r2SCAN run on PbHfO4 in I4_1/a finished: shear modulus = 49 GPa, Young's modulus = 135 GPa
r2SCAN run on Pd4InSn in Pmc2_1 finished: shear modulus = 42 GPa, Young's modulus = 116 GPa
r2SCAN run on Mn4Fe10AlB4 in P-4m2 finished: shear modulus = 102 GPa, Young's modulus = 259 GPa
PBEsol run on PrRh4Ga in P6/mmm finished: shear modulus = 83 GPa, Young's modulus = 216 GPa
r2SCAN run on PdHfO4 in Pnc2 finished: shear modulus = 74 GPa, Young's modulus = 197 GPa
r2SCAN run on TiTa2C2 in R-3m finished: shear modulus = 174 GPa, Young's modulus = 427 GPa
r2SCAN run on Na3CuTa4O12 in R3 finished: shear modulus = 86 GPa, Young's modulus = 219 GPa
r2SCAN run on orthorhombic perovskite scandium orthoaluminate finished: shear modulus = 132 GPa, Young's modulus = 331 GPa; vs experimental value: shear modulus 140 GPa (perovskite, isotropic aggregate value)
r2SCAN run on Ta8Ni7B6 in R-3 finished: shear modulus = 57 GPa, Young's modulus = 158 GPa
r2SCAN run on ZrNb2AlC2 in R-3m finished: shear modulus = 135 GPa, Young's modulus = 328 GPa
r2SCAN run on Ti2SnO in P6_3/mmc finished: shear modulus = 53 GPa, Young's modulus = 142 GPa
r2SCAN run on Ti2Ta5V2Ge3C6 in P-6m2 finished: shear modulus = 124 GPa, Young's modulus = 313 GPa
r2SCAN run on indium tellurate (In2TeO6) in P4_2/mnm finished: shear modulus = 79 GPa, Young's modulus = 208 GPa
r2SCAN run on 3C-carborundum finished: shear modulus = 203 GPa, Young's modulus = 470 GPa; vs experimental value: shear modulus 192 GPa (zinc blende (3C, beta), quoted earlier experiment), Young's modulus 450 GPa (polycrystal, CVD, average of commercial grades)
r2SCAN run on Ca2Bi2O7 in P3121 finished: shear modulus = 65 GPa, Young's modulus = 164 GPa
r2SCAN run on Lu2Zr2Cu2O in I4/mmm finished: shear modulus = 50 GPa, Young's modulus = 129 GPa
r2SCAN run on dititanium carbide (Ti2C) in R-3m finished: shear modulus = 69 GPa, Young's modulus = 179 GPa
r2SCAN run on Ca4PtPb3 in P4/mmm finished: shear modulus = 25 GPa, Young's modulus = 64 GPa
r2SCAN run on TaV8Zn3Ga2C4 in P-6m2 finished: shear modulus = 100 GPa, Young's modulus = 251 GPa
r2SCAN run on gamma-titanium monoaluminide finished: shear modulus = 76 GPa, Young's modulus = 187 GPa; vs experimental value: TiAl (γ, P4/mmm): shear modulus 75.7 GPa (298 K), Young's modulus 170 GPa (approximate value)
r2SCAN run on TiNbB2 in Amm2 finished: shear modulus = 199 GPa, Young's modulus = 469 GPa
PBEsol run on CaHfN2 in R-3m finished: shear modulus = 139 GPa, Young's modulus = 333 GPa
r2SCAN run on TiTaVB6 in P-6m2 finished: shear modulus = 243 GPa, Young's modulus = 562 GPa
r2SCAN run on MnFe4CoRh2 in P4/nmm finished: shear modulus = 87 GPa, Young's modulus = 226 GPa